Computed values

When a (0001)-oriented surface of hexagonal CmCl3 (P63/m, No. 176) (d_slab = 6.2 Å) is calculated with r2SCAN, the electron affinity is 4.03 eV.

When a Si-on-As substitution (12-fold site) in tetragonal Ca2Mg5As3N2 (I4/mmm, No. 139) (substituted fraction x = 1/12) is calculated with WC (remark: doubtful: it includes the strain energy of another functional's geometry), the ΔE_sub is 2.04 eV.

When WCoPt (Imm2) is calculated with PET-OMat-S (machine-learned potential) (remark: without LO-TO splitting), the top zone-centre optical mode is 211 cm^-1.

We ran vdW-DF2 on a (001)-oriented surface of orthorhombic tin dioxide (Pnma, No. 62) (d_slab = 11.3 Å) and found that its VBM depth below vacuum is 8.29 eV. In experiments on SnO2 (rutile, P42/mnm), the ionisation energy is 8.5 eV.